Mo₆BC₃ (#38)
functional: r2SCAN meta-GGA
cell parameter a: 2.980 angstrom
b: 8.726 angstrom
cell length c: 8.538 angstrom
density ρ: 9.311 g/cc
average nearest-neighbor distance: 2.262 angstrom

tetragonal molybdenum dioxide
functional: DFT (PBEsol)
atomic volume: 11.2 Å^3/atom
observed: volume = 11.02 Å³/atom (diffraction)

hexagonal WO3 (P6/mmm)
functional: HSE06@PBE
calculated bandgap: 2.21 eV
observed: WO3 (hexagonal, P6/mmm): band gap = 2.74 eV (nanostructure, UV-vis diffuse reflectance)

ordered Na₀.₅Li₀.₅AlSe₂ (#20)
functional: DFT (PBE)
remark: doubtful: it includes the strain energy of another functional's geometry
enthalpy of formation: -1.02 eV atom⁻¹

Fe5ZnO8 (F-43m), +2.4% uniaxial strain along [110]
functional: PET-OMat-S (machine-learned potential)
atomic volume: 11.4 Å^3/atom

stishovite (silica) (#136), uniaxially strained by +2.4% along [110]
functional: DFT (PBE)
static dielectric constant κ: 13.5
observed: unstrained SiO2 (amorphous, vitreous silica): static permittivity = 3.8 (293 K)

MgAl (P4/mmm)
functional: r2SCAN meta-GGA
calculated bandgap: 0.00 eV
observed: MgAl (phase not stated): band gap = 0 eV (metallic, no gap)

CoPt₂Ni (#47)
functional: DFT (PBEsol)
density of states within about 0.2 eV of the Fermi energy: 1.179 states/eV per atom
Fermi velocity averaged over the Fermi surface: 3.058 10⁵ m/s
spin polarization near the Fermi level: -58.11 %
largest single-site spin moment (m_max): 1.960 μB

HfPtSi (#216)
functional: revPBE
harmonic mean of the directional hole effective masses: 0.417 m_e

GeSi₂O₆ (#21), uniaxially strained by -1% along [100]
functional: rigid-ion Morse (force field)
atomic volume: 14.8 Å^3/atom

MnPdAsCl (#156), at p = 4 GPa
functional: DFT (PBEsol)
calculated bandgap: 0.00 eV

zinc-blende boron phosphide, +1.5% (001) biaxial strain
functional: MACE-MPA-0 (machine-learned potential)
atomic volume: 11.8 Å^3/atom
observed: unstrained BP (F-43m): volume = 11.68 Å³/atom (diffraction)

W4S3Se5 (Pm), +2.4% shear strain between [010] and [001]
functional: GW (G0W0 from PBE)
calculated minimum vertical band gap: 1.498 eV

RbPbBr₂I (#123)
functional: PBE+D3(BJ)
calculated minimum vertical band gap: 1.208 eV

Ni2CuSn (F-43m)
functional: PET-OMat-S (machine-learned potential)
lowest zone-centre optic mode frequency (negative when imaginary): 152.2 1/cm

beta-lithium aluminide (#227), -1% (111) biaxial strain
functional: MACE-MPA-0 (machine-learned potential)
remark: without LO-TO splitting
highest Γ-point phonon frequency: 366 1/cm

Sc₂FeSi₂ (#12)
functional: DFT (PBE)
net magnetization: 0.00 Bohr magnetons per atom

Bi₃AlO₆ (#146), +3% (0001) biaxial strain
functional: DFT (PBE)
lattice strain Δd/d_0 of the (0001) planes: -3.087 %

MoSeTe (#164), biaxially strained by +3% in the (0001) plane, cell otherwise fixed
functional: GW (G0W0 from PBE)
remark: doubtful
calculated bandgap: 0.68 eV

ordered CdSe₀.₂Te₀.₈ (#160)
functional: DFT (PBEsol)
atomic volume: 33.0 Å^3/atom

ordered In₀.₂Ga₀.₆Al₀.₂Sb (#160), -2% (0001) biaxial strain
functional: PET-OMAD-S+D3(BJ) (machine-learned potential)
strain energy E_s: 7.757 meV per atom
mean in-plane normal stress in the tension-positive convention: -2.203 GPa

ordered CsSrBr₀.₅Cl₂.₅ (#139)
functional: r2SCAN meta-GGA
electron effective mass: 0.41 m_e

ordered AlAs₀.₇₅P₀.₂₅ (#215)
functional: PET-OMAD-S (machine-learned potential)
lowest zone-centre optic mode frequency (negative when imaginary): 89.01 1/cm

ordered CoPdSi₀.₅Ge₀.₅ (#156)
functional: PET-OMat-S (machine-learned potential)
remark: doubtful: it relaxed to a cell whose proportions differ from the given one's by over 8%
atomic volume: 13.6 Å^3/atom

inverse perovskite Ba₃PbO, -1.6% (001) biaxial strain
functional: r2SCAN+D3(BJ)
strain energy E_s: 5.051 meV per atom
mean in-plane normal stress in the tension-positive convention: -1.481 GPa

AlBN₂ (#25)
functional: r2SCAN+rVV10
calculated bandgap: 3.12 eV

La₂PtSi₆ (#38), -1.6% (001) biaxial strain
functional: DFT (PBEsol)
longest La–neighbour distance in the first coordination sphere: 3.372 angstrom
lattice strain Δd/d_0 of the (001) planes: 1.012 %

Sn4S2SeTe (C2/m), -0.5% biaxial strain in the (100) plane
functional: DFT (PBEsol)
strain energy E_s: 0.375 meV per atom
mean in-plane normal stress in the tension-positive convention: -0.365 GPa

KScTi2O6 (Pmm2), at 5 GPa
functional: SevenNet-l3i5 (machine-learned potential)
atomic volume: 12.2 Å^3/atom

Sc₂Au₂O₃Se₃ (#5)
functional: DFT (PBEsol)
cell parameter a: 12.09 angstrom
b: 3.954 angstrom
cell length c: 8.931 angstrom
density ρ: 7.256 g/cc
average nearest-neighbor distance: 2.131 angstrom
cell angle beta (conventional cell): 124.5 deg

MgHfSi₂O₇ (#5), uniaxially strained by +3% along [010]
functional: DFT (PBE)
atomic volume: 11.8 Å^3/atom

gamma-yttrium disilicate, biaxially strained by -2.25% in the (001) plane, cell otherwise fixed
functional: DFT (PBEsol)
average nearest-neighbor distance: 1.726 angstrom
shortest O–X distance (X in the first shell): 1.616 angstrom
longest O–neighbour distance in the first coordination sphere: 1.634 angstrom